Formula & Symmetry & System & Theory & Remark & Result & measured \\
\hline
Sc4O3 & I4/mmm & - & WC & - & D(E) averaged from about 0.2 eV below to about 0.2 eV above E$_{F}$ 0.642 states/eV per atom & - \\
AlHfPd$_{2}$ & P6$_{3}$/mmc & - & PET-OMAD-S (machine-learned potential) & - & polycrystalline shear modulus in the Voigt-Reuss-Hill approximation 55.92 GPa; Hill-averaged Young's modulus 149.4 GPa; elastic stiffness coefficient c$_{11}$ 233.5 GPa; elastic stiffness coefficient c$_{12}$ 124.7 GPa; elastic stiffness coefficient c$_{13}$ 94.23 GPa; elastic stiffness coefficient c$_{33}$ 274.9 GPa & - \\
Au$_{2}$CaGeS$_{2}$Se$_{2}$ & C2 & - & LDA & doubtful: it includes the strain energy of another functional's geometry & E$_{form}$ -0.61 eV atom⁻¹ & - \\
ordered InAs$_{0.4}$Sb$_{0.6}$ & R$\bar{3}$m & - & BEEF-vdW & - & D(E) averaged from about 0.2 eV below to about 0.2 eV above E$_{F}$ 0.586 states/eV per atom & - \\
Hf$_{5}$Mg & P$\bar{6}$2m & - & HSE12 & - & calculated VBM–CBM gap 0.00 eV & - \\
MnNi$_{2}$ & P$\bar{3}$m1 & - & PBEsol & not the ground state & net magnetic moment μ 1.08 μB/atom & - \\
ordered SrHf$_{0.5}$Zr$_{0.5}$F$_{6}$ & C222 & - & PET-MAD-S 1.6 (machine-learned potential) & - & V/N 13.7 Å³ per atom & - \\
Cr$_{4}$InNiSe$_{8}$ & F$\bar{4}$3m & - & LDA & doubtful & D(E) averaged from about 0.4 eV below to about 0.4 eV above E$_{F}$ 0.414 states/eV per atom; electron spin polarization in an energy window around E$_{F}$ 71.05 %; maximum atom-resolved spin moment 3.192 μB & - \\
cubic perovskite KNbO$_{3}$ & - & at 8 GPa & PET-MAD-S 1.6+D3(BJ) (machine-learned potential) & - & V/N 12.2 Å³ per atom & KNbO3 (P4mm) at ambient pressure: volume 12.98 Å³/atom (diffraction) \\
CoCu$_{3}$Ni & Imm2 & - & r²SCAN & - & unit cell dimension a 2.499 Å; lattice parameter b 3.536 Å; lattice parameter c 12.64 Å; crystal density 9.165 g/cm3; mean distance to the closest neighbouring atom 2.474 Å & - \\
AgAuNi$_{6}$Zn$_{4}$ & I4/mmm & - & PET-OMat-S (machine-learned potential) & - & polycrystalline shear modulus in the Voigt-Reuss-Hill approximation 39.96 GPa; Hill-averaged Young's modulus 110.0 GPa; elastic stiffness coefficient c$_{11}$ 244.3 GPa; elastic stiffness coefficient c$_{12}$ 53.14 GPa; elastic stiffness coefficient c$_{13}$ 144.2 GPa; elastic stiffness coefficient c$_{33}$ 157.7 GPa & - \\
Al$_{4}$NP$_{2}$Sb & Amm2 & shear strain of +3% between the [010] and [001] directions & HSE06 & - & calculated VBM–CBM gap 0.00 eV & - \\
K$_{2}$O$_{9}$Ti$_{4}$ & C2/m & at 12 GPa & HSE06 & - & V/N 11.8 Å³ per atom & - \\
ScMnC2 & P4/nmm & - & r²SCAN & doubtful & E$_{form}$ -0.36 eV atom⁻¹ & - \\
FeZnPb2O6 & R3 & -1.5% uniaxial strain along [0001] & SOGGA & - & calculated VBM–CBM gap 0.00 eV & - \\
FeHf$_{3}$ & P4/mmm & - & LAK & - & net magnetic moment μ 0.13 μB/atom & - \\
Lu$_{3}$N$_{2}$Sn$_{2}$Ti & P3m1 & - & PBEsol & - & calculated VBM–CBM gap 0.00 eV & - \\
Ir$_{2}$PtZr & P4/mmm & - & PET-OMAD-S (machine-learned potential) & - & polycrystalline shear modulus in the Voigt-Reuss-Hill approximation 150.9 GPa; Hill-averaged Young's modulus 379.1 GPa; elastic stiffness coefficient c$_{11}$ 416.6 GPa; elastic stiffness coefficient c$_{12}$ 180.7 GPa; elastic stiffness coefficient c$_{13}$ 184.2 GPa; elastic stiffness coefficient c$_{33}$ 405.7 GPa & - \\
Al$_{4}$Bi$_{3}$In$_{2}$P$_{3}$ & P3m1 & - & WC & doubtful: it includes the strain energy of another functional's geometry & E$_{form}$ -0.10 eV atom⁻¹ & - \\
Hf$_{5}$Pb & Cmmm & - & PBEsol & - & V/N 21.7 Å³ per atom & - \\
Co$_{8}$Mn$_{4}$Pb$_{3}$Si & R$\bar{3}$m & - & r²SCAN & - & net magnetic moment μ 1.32 μB/atom & - \\
rocksalt SbY & - & - & HSE06 & - & calculated VBM–CBM gap 0.00 eV & - \\
Cu$_{4}$Ir$_{5}$Ni & P3m1 & - & r²SCAN & - & V/N 13.1 Å³ per atom & - \\
ordered In$_{0.5}$Al$_{0.5}$S & R$\bar{3}$m & - & PBEsol & - & softest optical mode frequency at q = 0 (negative if unstable) 32.95 cm-1 & - \\
O$_{6}$SrTa$_{2}$ & C2/m & +1% isotropic strain within the (100) plane & BEEF-vdW & - & V/N 15.5 Å³ per atom & unstrained O6SrTa2 (Pnma): volume 13.12 Å³/atom (diffraction) \\
ordered Sc$_{2}$Sn$_{0.5}$Ge$_{0.5}$Se & P2/m & - & r²SCAN & - & V/N 22.1 Å³ per atom & - \\
RbSeO2F & P21/m & +1.6% biaxial strain in the (001) plane & HSE03 & - & calculated minimum direct energy gap 4.961 eV & - \\
O$_{4}$TaY & I4$_{1}$/a & at 20 GPa & r²SCAN & - & unit cell dimension a 5.047 Å; lattice parameter c 10.38 Å; crystal density 8.386 g/cm3; mean distance to the closest neighbouring atom 1.941 Å; ⟨d$_{NN}$⟩ (Y site, 8-fold coordination) 2.264 Å & O4TaY (phase not stated) at ambient pressure: density 7.5 g/cm³ (Nb-activated phosphor) \\
SrVF6 & R-3m & spins alternating (10-11) planes & r²SCAN & - & maximum atom-resolved spin moment 0.961 μB & - \\
Cl$_{4}$Si & I$\bar{4}$3m & - & rVV10 & - & elastic stiffness coefficient c$_{11}$ 5.63 GPa; elastic stiffness coefficient c$_{12}$ 7.10 GPa; elastic stiffness coefficient c$_{44}$ 7.25 GPa & - \\
Ca$_{3}$OTe$_{2}$ & P$\bar{3}$m1 & - & HSE06 & - & E$_{form}$ -1.91 eV atom⁻¹ & - \\
ordered Mg$_{0.5}$Zn$_{0.5}$Se & P$\bar{6}$m2 & uniaxial strain ε = +2% along [0001] & LDA & without LO-TO splitting & highest phonon wavenumber at q = 0 (without LO–TO splitting) 335 cm-1 & - \\